compound, symmetry, case, method, remark, result, experimental value
cubic dicalcium silicide, -, -, DFT-r2SCAN, -, volume 30.6 Å³ per atom, -
HfSi (hafnium monosilicide), I4/mmm, -, DFT-r2SCAN, -, density 8.72 g/cm³; cohesive energy 5.78 eV/atom; states at Fermi level 0.40 per eV per atom, "HfSi (FeB type, Pnma): density 10.27 g/cm³"
BaTiN2, P4/nmm, -, DFT-PBEsol, -, net moment 0.00 μB per atom, -
AuInSe2, R-3m, -, DFT-r2SCAN, -, density 7.07 g/cm³; energy above competing phases 54 meV/atom; cohesive energy 3.14 eV/atom, -
Sr5CaIr4O18, P1, -, DFT-HSE06, -, calculated band gap 2.16 eV, -
CuInZr2S6, P21/m, -, DFT-HSE06, -, calculated least direct gap 1.69 eV, -
Ba7Bi4Al4O7, P-31c, -, DFT-r2SCAN, -, energy of formation -2.29 eV per atom, -
Ba2AgWO6, I4/m, -, r²SCAN+U, the magnetic order is undecided, largest atomic moment 0.35 μB; magnetisation 0.06 T; size of the spin polarisation at Fermi level 45 %; lead of parallel spins over the best other order 0.0 meV per magnetic atom, -
BaMgO2, P3121, -, DFT-r2SCAN, -, mean surface energy of the equilibrium shape 1.07 J/m²; share of the equilibrium shape on its main form of face 31 %; flatness of the equilibrium shape 1; elongation of the equilibrium shape 1; sphericity of the equilibrium shape 0.97; formation energy of a 5 nm particle -2.671 eV per atom, -
Y7Ni22, Fm-3m, (311) surface, DFT-r2SCAN, -, surface energy 1.98 J/m², -
Na3Ba4CuTe4F4, P-42m, -, DFT-HSE06, -, calculated band gap 3.21 eV, -
Mg10Cd4SnTe16, Imm2, -, r²SCAN+rVV10, -, net moment 0.00 μB per atom, -
Mn3Si, Fm-3m, -, DFT-r2SCAN, -, largest atomic moment 3.08 μB; magnetisation 0.26 T; size of the spin polarisation at Fermi level 100 %; lead of parallel spins over the best other order -124 meV per magnetic atom, "ordered moment 0.19 μB (D0_3, for Mn, 4.2 K, B/D sites)"
AgHgVO4, P21/c, -, DFT-r2SCAN, -, volume 14.5 Å³ per atom, "AgHgVO4 (C2): volume 14.04 Å³/atom (293 K, diffraction)"
Cs3TlLa4Ta4WO21, Pm, -, DFT-PBEsol, -, calculated band gap 2.73 eV, -
(100) Li6Sn8SbBr24 surface, C2/c, -, DFT-r2SCAN, -, surface energy 0.05 J/m², -
Na2MgAl2SiO4(PO4)2, I41/acd, -, DFT-r2SCAN, -, energy of formation -2.83 eV per atom, -
(130) YAlGeO5 surface, Pbam, -, DFT-r2SCAN, -, surface energy 1.57 J/m², -
sulvanite copper niobium sulfide, P-43m, -, a fit to the RPA's screening (on r²SCAN's bands), -, inverse range of the screening 1.29 Å⁻¹, -
Ta3SiN, Cmcm, -, DFT-r2SCAN, -, density 14.00 g/cm³; energy above competing phases 84 meV/atom; cohesive energy 7.51 eV/atom; states at Fermi level 0.33 per eV per atom, -
NiZnAs, P-43m, H interstitial (H_i), DFT-r2SCAN, -, binding energy of one added H atom -1.07 eV; volume that one added H atom takes up 6.5 Å³; change of the cell's net moment with one H atom added 0.00 μB, -
NaScSiO4, Pnma, "ion: Cu, by: interstitial, directions: 1", "HSE06 (on a learned potential's structures, which DFT didn't relax again where its forces were small, with any size correction from that potential's own relaxations, and in HSE06's lattice)", -, "migration barrier for interstitial Cu along the easiest path, by HSE06 1.43 eV", -
(010) Sn2Nb2O7 surface, C2/m, -, DFT-r2SCAN, -, surface energy 0.17 J/m², -
Pt2BrCl3, Cmc21, -, DFT-HSE06, -, calculated least direct gap 3.15 eV; calculated band gap with spin-orbit coupling 2.87 eV; density 5.12 g/cm³; energy above competing phases 4 meV/atom, -